DFT results

rock-salt TaC (space group Fm-3m), +1.2% uniaxial strain along [001]
functional: r2SCAN
ρ(300 K): 21.1 μΩ-cm
experiment: unstrained TaC (Fm-3m): resistivity = 25 μΩ cm (298 K)

breithauptite (NiSb) (space group P63/mmc)
functional: PBEsol
ρ(300 K): 8.8 μΩ-cm

Ti2CuGa (space group P4/mmm), on the lattice of Ti2CuAl
functional: PBEsol
ρ(300 K): 29.3 μΩ-cm

NbMoRuC (space group P-6m2)
functional: PBEsol
ρ(300 K): 36.0 μΩ-cm

Pt, -0.8% uniaxial strain along [110]
functional: r2SCAN
ρ(300 K): 10.4 μΩ-cm
experiment: unstrained Pt (Fm-3m): resistivity = 10.6 μΩ cm (bulk)

NbTa$_{2}$N$_{3}$ (space group P-6, No. 174)
functional: PBEsol
ρ(300 K): 11.3 μΩ-cm

TiAl (space group P-6m2)
functional: PBEsol
ρ(300 K): 48.5 μΩ-cm
experiment: TiAl (phase not stated): resistivity = 48.5 μΩ cm (fused sample)

φ-In$_{2}$Ag
functional: r2SCAN
ρ(300 K): 13.8 μΩ-cm

AlB2-type VB$_{2}$, at 10 GPa
functional: PBEsol
ρ(300 K): 6.5 μΩ-cm
experiment: VB2 (P6/mmm) at ambient pressure: resistivity = 13 μΩ cm

Nb3MoN4 (space group P-6m2)
functional: PBEsol
ρ(300 K): 34.5 μΩ-cm

fluorite-type LaH2 (space group Fm-3m), +3% biaxial strain in the (001) plane, other dimensions held
functional: r2SCAN
ρ(300 K): 26.0 μΩ-cm
experiment: unstrained LaH2 (Fm-3m): resistivity = 30 μΩ cm (295 K)

hexagonal WC
functional: PBEsol
ρ(300 K): 11.2 μΩ-cm
experiment: resistivity = 19.2 μΩ cm (WC type)

Ta2VNbC2 (space group P3m1)
functional: PBEsol
ρ(300 K): 30.4 μΩ-cm

In$_{3}$La (space group Pm-3m, No. 221), +3% uniaxial strain along [110]
functional: PBEsol
ρ(300 K): 16.7 μΩ-cm
experiment: unstrained In3La (AuCu3 type, Pm-3m): resistivity = 15.7 μΩ cm (single crystal, 300 K, four-probe dc)

NbTaMo2 (space group Fm-3m), on the lattice of NbWMo2
functional: r2SCAN
ρ(300 K): 4.1 μΩ-cm

AlMgSi (space group P4/nmm, No. 129)
functional: PBEsol
ρ(300 K): 9.9 μΩ-cm

1T-PdTe$_{2}$, +2.4% biaxial strain in the (0001) plane, other dimensions held
functional: PBEsol
ρ(300 K): 21.7 μΩ-cm
experiment: unstrained PdTe2 (P-3m1): resistivity = 23 μΩ cm (single crystal, 295 K, electrical transport)

β-Pd$_{3}$Mg, on the lattice of TiPd3
functional: PBEsol
ρ(300 K): 8.4 μΩ-cm

rock-salt HfN (space group Fm-3m), +2.4% biaxial strain in the (110) plane, other dimensions held
functional: PBEsol
ρ(300 K): 14.1 μΩ-cm
experiment: unstrained HfN (rock-salt, Fm-3m): resistivity = 33 μΩ cm (bulk, approximate)

epsilon-ZrH$_{2}$, at 16 GPa
functional: PBEsol
ρ(300 K): 8.8 μΩ-cm

HfRuPdSi2 (space group I-4m2), on the lattice of HfRuNiSi2
functional: PBEsol
ρ(300 K): 14.4 μΩ-cm

L1₂-ordered AgPt$_{3}$
functional: r2SCAN
ρ(300 K): 8.7 μΩ-cm

bcc Na, +3.38% shear strain between [110] and [001]
functional: r2SCAN
ρ(300 K): 3.0 μΩ-cm
experiment: unstrained Na (bcc, Im-3m): resistivity = 4.2 μΩ cm (273 K)

purple plague (AuAl2) (space group Fm-3m), +2% biaxial strain in the (001) plane, other dimensions held
functional: r2SCAN
ρ(300 K): 6.6 μΩ-cm
experiment: unstrained AuAl2 (face-centred cubic, Fm-3m): resistivity = 7.9 μΩ cm